Simulation summary

PtCu₈ (I4/mmm, No. 139), neutral vacant copper site (next to 10 Cu and 2 Pt), supercell of 27 atoms, under copper-rich conditions | PET-OMat-S (machine-learned potential) | defect formation enthalpy ΔHf 1.1 eV
Hf₃PtSe₈ (C2/m, No. 12) | evGW@r2SCAN (remark: doubtful: the step to a band edge, which was taken from another method's bands, may not hold here) | computed largest eigenvalue gap in the neighborhood of the Fermi level 0.829 eV | computed energy gap between occupied and unoccupied states 0.829 eV
Cu₃NiTe₄ (P4̄3m, No. 215), bismuth substituting for tellurium, site fraction 1/16 | GGA-PBEsol | substitutional energy 0.6 eV
TiNi₂Si₆ (P3̄m1, No. 164), (101̄0) facet, 12.8 Å slab | TM | electronic DOS in a window of about ±0.2 eV centered on the Fermi energy 0.368 states/eV per atom
Au₃Ag₂In₄ (P3m1, No. 156), neutral silver-on-gold antisite (next to 1 Ag and 7 In), 36-atom supercell, referenced to the pure elements | r²SCAN | defect formation enthalpy ΔHf 0.8 eV
TaRu₃ (R3̄m, No. 166), (0001) facet, 15.4 Å slab | r²SCAN | surface energy σ 2.4 J/m^2
Ni₃GeS₄ (I4̄2m, No. 121), aluminum substituting for nickel (site 1 of 2), site fraction 1/12 | PBEsol+DMFT | largest screened d-shell local moment in the paramagnetic phase 0.286 μB | maximum short-time (τ = 0) d-shell moment 1.064 μB
Zr₂Ti₂Fe₂As₃ (Amm2, No. 38) | HSE (remark: doubtful: the cell and its end members may not have kept one structure) | enthalpy of mixing ΔH_mix from the Amm2 end members Ti₄Fe₂As₃ and Zr₄Fe₂As₃ 259.4 meV per atom
HfZrS₃ (C2/m, No. 12) | GGA-PBEsol | electronic DOS in a window of about ±0.4 eV centered on the Fermi energy 0.384 states/eV per atom
GeS2 (Fdd2), (100) surface, 6.4 Å film | GGA-PBEsol | surface energy σ 0.4 J/m^2
AgAl₃AsPTe₂ (I2₁2₁2₁, No. 24) | GGA-PBEsol | ΔEf -0.4 eV per atom
hafnium triselenide (P2₁/m, No. 11), niobium substituting for selenium (site 1 of 3), site fraction 1/24 | HSE06+D3(BJ) (remark: doubtful) | substitutional energy 0.0 eV
FeZn (P4/mmm, No. 123), (110) facet, 7.1 Å slab | MACE-MPA-0 (machine-learned potential) | surface energy σ 1.5 J/m^2
CuWO₃F₂ (P2₁/m, No. 11), nickel substituting for copper, site fraction 1/4 | HSE | computed largest eigenvalue gap in the neighborhood of the Fermi level 3.763 eV | computed energy gap between occupied and unoccupied states 3.763 eV | total magnetic moment per cell 5 μB | maximum local spin moment 1.794 μB
AgCu (R3̄m, No. 166), cadmium substituting for silver (site 3 of 3), Cd doping level: 6.67% | HSE | electronic DOS in a window of about ±0.4 eV centered on the Fermi energy 0.222 states/eV per atom
PbS (P21/m), (010) surface, 4.0 Å film | GGA-PBEsol | average nearest-neighbor distance 2.776 Å | z_max − z_min of the slab's atomic positions 1.796 Å | minimum nearest-neighbour distance 2.766 Å
TiPt₂S₅Se (P3m1, No. 156) | rVV10 | bulk modulus 47 GPa
La₆In₂Al (P6̄2m, No. 189), (101̄0) facet, 7.3 Å slab | r²SCAN | electronic DOS in a window of about ±0.2 eV centered on the Fermi energy 1.429 states/eV per atom
NaAg₂AsO₄ (I4̄2m, No. 121), (100) facet, 12.3 Å slab | HSE | computed electronic band gap 1.9 eV
LiTl₂TiCl₆ (P3̄m1, No. 164), (101̄0) facet, 5.9 Å slab | GGA-PBEsol | electronic DOS in a window of about ±0.2 eV centered on the Fermi energy 0.579 states/eV per atom | spin polarisation in the vicinity of the Fermi level 99.99 % | maximum local spin moment 0.802 μB
Ta2Ir2AlSb (I-42d), (110) surface, 4.3 Å film | PET-MAD-S 1.6 (machine-learned potential) | surface energy σ 2.1 J/m^2
LaAs2 (P21/c), (010) surface, 13.7 Å film | r2SCAN+SOC (remark: doubtful) | electron work function 3.4 eV
AgCd₂GaSe₄ (Cm, No. 8), (010) facet, 6.3 Å slab | HSE03 | computed electronic band gap 2.0 eV; vs experiment: bulk AgCd2GaSe4 (Pmn21): band gap 1.7 eV (293 K, optical absorption edge)
Mg2NiSi (P63/mmc), (10-10) surface, 7.1 Å film | PET-OMat-S (machine-learned potential) | surface energy σ 1.4 J/m^2
SrCu₂O₄ (I4₁/a, No. 88), selenium substituting for oxygen, site fraction 1/16 | HSE | cell parameter a 6.098 Å | lattice constant c 9.542 Å | average bond length at the dopant site (2 nearest neighbors) 2.201 Å | relative change in mean atomic volume 5.884 %
YCu2Al3 (P6/mmm), Ca substituting for Y, 1 in 6 | GGA-PBEsol | electronic DOS in a window of about ±0.4 eV centered on the Fermi energy 0.272 states/eV per atom
Y₃RhIn₂Al₃ (P6̄2m, No. 189), (101̄0) facet, 6.2 Å slab | r2SCAN+SOC | electron work function 3.4 eV
digallium trisulfide (Cm, No. 8), (010) facet, 7.3 Å slab | HSE (remark: doubtful: it includes the strain energy of another functional's geometry) | surface energy σ 0.3 J/m^2
BeGeN2 (I-42d), (110) surface, 7.4 Å film | HSE | E_vac − E_CBM 3.5 eV
BiSb₂GaTe₆ (Cm, No. 8), 2D sheet, 1 layer thick | rVV10 | ΔEf -0.1 eV per atom
CaCu₂SiS₄ (I4̄2m, No. 121), neutral vacant silicon site, 32 atoms/cell | HSE | computed largest eigenvalue gap in the neighborhood of the Fermi level 1.939 eV | computed energy gap between occupied and unoccupied states 0.180 eV | total magnetic moment per cell 4 μB | maximum local spin moment 0.272 μB
MnCoFe₆Pt₂Ni₆ (Cm, No. 8) | HSE (remark: doubtful: it includes the strain energy of another functional's geometry) | ΔEf -0.2 eV per atom